Simulation summary

Crystal, Space group, System, Method, Remark, Result, observed
Cd1 Mg2 O3, "P-3m1, No. 164", "+1.6% biaxial strain in the (10-10) plane, other dimensions held", HSE06, -, calculated smallest direct gap 3.394 eV, -
Si1 V5, "Cmmm, No. 65", at 4.5 GPa, LDA, -, density of states N(E) averaged over approximately EF ± 0.2 eV 0.986 states/eV per atom, -
Al1 As1 In2 P2, "P3m1, No. 156", -4.5% biaxial strain in the (0001) plane, TM, -, strain-induced change in total energy 47.74 meV per atom; average in-plane stress (tensile positive) -7.257 GPa, -
AlCl3, R-3, at 6 GPa, rVV10, without LO-TO splitting, highest optical phonon frequency at Γ 445 cm-1, -
CuScSe2, P3m1, -, HSE06, -, calculated smallest direct gap 2.376 eV, -
Ga5 N2 P2 Sb1, "R3m, No. 160", -, HSE06, -, atomic volume 18 Å3/atom, -
Cd5 Se3 Te2, "Imm2, No. 44", -, evGW@r2SCAN, -, calculated VBM–CBM gap 1.4 eV, "CdSe0.6Te0.4 (hexagonal, P63mc): band gap = 1.55 eV (film, optical absorption)"
Ba2 La1 O6 Sb1, "Fm-3m, No. 225", on the lattice of Ba2HoSbO6, PBE0, -, calculated VBM–CBM gap 6.8 eV, -
RbFeSe2, C2/c, -0.8% biaxial strain in the (010) plane, PBEsol, -, max. Γ phonon freq. (computed cell) 320.2 cm-1; largest local spin magnetic moment μ_spin 2.711 Bohr magnetons; strain-induced change in total energy 0.653 meV per atom; average in-plane stress (tensile positive) -0.481 GPa, "unstrained RbFeSe2 (C2/c): ordered moment = 2.66 μB (powder, for Fe, neutron diffraction)"
Au1 Ba1 Bi1 Sr1, "F-43m, No. 216", -, LDA, without LO-TO splitting, highest optical phonon frequency at Γ 104 cm-1, -
TiInSn, Cmcm, -, PBEsol, -, ΘD (elastic) 312.7 K, -
gamma-CsPbI3, Pnma, +1% biaxial strain in the (001) plane, r2SCAN+SOC, -, calculated smallest direct gap 2.227 eV, -
LaIn2, Fd-3m, -, optB88-vdW, -, formation energy per atom -0.5 eV per atom, -
Ca1 Ga1 Zn1, "P6_3/mmc, No. 194", -, PBEsol, -, elastic stiffness constant C33 53.27 GPa; elastic stiffness constant C44 39.50 GPa; direction-averaged Drude plasma frequency 5.551 eV; intraband plasma energy for polarisation parallel to the basal plane 4.385 eV; Drude ħω_p (c-axis component) 7.348 eV; ρ × λ (directional average) 13.06 10⁻¹⁶ Ω m², -
Mo2 S2 Se4 W1, "Cm, No. 8", -1.2% uniaxial strain along [010], r2SCAN+D3(BJ), -, strain-induced change in total energy 1.758 meV per atom; uniaxial tensile stress (negative in compression) -2.417 GPa, -
Au1 Ga1 Se2, "P4_2/m, No. 84", -, r²SCAN, -, elastic stiffness constant C13 6.52 GPa; elastic stiffness constant C33 50.72 GPa; elastic stiffness constant C44 4.97 GPa; νH 0.245; polycrystalline longitudinal sound velocity 1.791 km s⁻¹; vt (polycrystal) 1.041 km s⁻¹, -